Simulation summary

Formula  Symmetry  System  Method  Remark  Result  observed
monoclinic Li₆Hf₂O₇ (lithium hafnium oxide)  C2/c  -  HSE06@PBE  -  theoretical E_gap 5.94 eV  -
monoclinic La₂YScO₆ (lanthanum yttrium scandium oxide)  Pm  -  MS2  doubtful: it includes the strain energy of another functional's geometry  heat of formation -3.60 eV per atom  -
boron antimonide  -  ultrathin sheet  PET-OMat-S+D3(BJ) (machine-learned potential)  without LO-TO splitting  highest Γ-point phonon frequency 703 cm^-1  -
cubic perovskite barium titanium oxide  -  -  r2SCAN+rVV10  -  theoretical minimum direct band gap 2.286 eV  band gap = 3.41 eV (thermal gap from high-temperature equilibrium conductivity (above 600 C), conductivity minimum vs PO2)
rhombohedral ordered Ba₀.₅Ca₀.₅F₂  R3̄m  (112̄0) biaxial strain, ε = +1.5%  PBEsol  -  strain-induced change in total energy 1.946 meV per atom; direction-averaged in-plane stress σ_ip (positive for tension) 1.248 GPa  -
trigonal ordered CdS₀.₇₅Te₀.₂₅  P3m1  -  HSE06  -  theoretical E_gap 0.78 eV  -
tetragonal YSi₂NbO₈  I4̄  (100) biaxial strain, ε = +0.75%  PBEsol  -  reciprocal of the direction-averaged inverse hole effective mass 1.463 m_0; strain-induced change in total energy 1.040 meV per atom; direction-averaged in-plane stress σ_ip (positive for tension) 2.550 GPa  -
trigonal InAlNSb  P3m1  uniaxial [0001] strain of -2%  LDA  -  frequency of the lowest Γ-point optical mode (negative values denote imaginary frequencies) 59.25 cm^-1  -
Pb2ZrNbO6  P4/mmm  at 10 GPa  PBEsol  -  cell volume per atom 13.0 A^3/atom  -
orthorhombic bismuth selenide chloride  Pnma  shear strain of +3.38% between the [010] and [001] directions  PBE+D3(BJ)  -  average electron effective mass 0.34 m_0  -
tetragonal ordered Ba₀.₅Ca₀.₅Hf₀.₅Zr₀.₅O₃  I4̄  -  MACE-MPA-0 (machine-learned potential)  -  cell volume per atom 14.2 A^3/atom  -
tetragonal Sr₂RuNbO₆ (strontium ruthenium niobium oxide)  P4/mmm  -  PBE  -  density of electronic states g(E) within roughly 0.2 eV on either side of the Fermi level 0.277 states/eV per atom; spin polarization P close to the Fermi level -10.24 %; maximum site-projected spin moment 0.536 μ_B  -
tetragonal CaGaN (calcium gallium nitride)  P4/nmm  (001) biaxial strain, ε = +0.8%  LDA  -  theoretical E_gap 0.00 eV  -
SnO2  P3221  -  LDA  -  cell volume per atom 14.5 A^3/atom  SnO2 (P42/mnm): volume = 11.92 Å³/atom (diffraction)
tetragonal B₂PN  P4̄m2  -  PBE+D3  without LO-TO splitting  highest Γ-point phonon frequency 914 cm^-1  -
cubic Au-Pb compound Au₂Pb  Fd3̄m  -  SevenNet-0 (machine-learned potential)  without LO-TO splitting  highest Γ-point phonon frequency 148 cm^-1  -
HfTi3O8  C2/m  +1.5% uniaxial strain along [001]  WC  doubtful  average electron effective mass 0.91 m_0  -
monoclinic ordered Sn₀.₅Ge₀.₅  Cm  (001) biaxial strain, ε = -0.5%  PBE  -  maximum first-shell Ge–neighbour separation r_max 3.363 Å; strain perpendicular to the (001) plane 0.523 %  -
monoclinic Pb₅SnSe₆ (lead tin selenide)  P2/m  (010) biaxial strain, ε = +0.8%  PBE  -  strain-induced change in total energy 1.082 meV per atom; direction-averaged in-plane stress σ_ip (positive for tension) 0.715 GPa  -
PbSb2Te4  -  sheet  PBEsol  -  theoretical E_gap 0.72 eV  -
orthorhombic germanium(II) sulfide  Pnma  lattice fixed to that of GeSe  rev-vdW-DF2  -  polycrystalline shear modulus in the Voigt-Reuss-Hill approximation 11.40 GPa; polycrystalline Young's modulus (Hill) 25.74 GPa; Poisson's ratio (Voigt–Reuss–Hill average) 0.129  -
rhombohedral ordered CdS₀.₂Se₀.₈  R3m  -  MACE-MPA-0 (machine-learned potential)  -  polycrystalline shear modulus in the Voigt-Reuss-Hill approximation 12.83 GPa; polycrystalline Young's modulus (Hill) 34.82 GPa; C11 62.32 GPa; C12 31.61 GPa; C13 27.53 GPa; C33 67.76 GPa  -
orthorhombic ordered PbS₀.₂₅Se₀.₂₅Te₀.₅  Pmm2  +1.6% biaxial strain in (001), no Poisson relaxation  optB86b-vdW  doubtful: the result may have an error that comes from the set-up or the analysis  average electron effective mass 0.15 m_0  -
orthorhombic PdNiSi₂ (palladium nickel silicide)  Pmn2₁  uniaxial [001] strain of +1%  PBE  doubtful: the average over energy may be far from the value at the Fermi level itself, and can even change the other way  density of electronic states g(E) within roughly 0.2 eV on either side of the Fermi level 0.299 states/eV per atom  -
Hf3TiO8  P-43m  -  SevenNet-l3i5 (machine-learned potential)  -  cell volume per atom 10.9 A^3/atom  -
Y2Se2Te  I-4m2  -  PBEsol  -  heat of formation -1.48 eV per atom  -
orthorhombic NbOsO₄ (niobium osmium oxide)  Cmmm  uniaxial [100] strain of +1%  BLYP  -  density of electronic states g(E) within roughly 0.2 eV on either side of the Fermi level 0.511 states/eV per atom  -
trigonal Al₅BN₆  P3m1  -  r2SCAN  -  average electron effective mass 0.36 m_0  -
cubic copper monoselenide  F4̄3m  -  r2SCAN  -  density of electronic states g(E) within roughly 0.2 eV on either side of the Fermi level 0.777 states/eV per atom; Fermi velocity averaged over the Fermi surface 5.456 10⁵ m/s  -
ordered CdS₀.₅Se₀.₅  -  ultrathin sheet  PBE0@PBE  doubtful  EA 4.09 eV  -
titanium mononitride  -  -  AM05  -  bulk modulus 300 GPa  bulk modulus = 325 GPa (cubic)
Sn2GeSeTe2  P-3m1  +0.8% biaxial strain in the (0001) plane  PBEsol  -  direction-averaged in-plane stress σ_ip (positive for tension) 0.369 GPa  -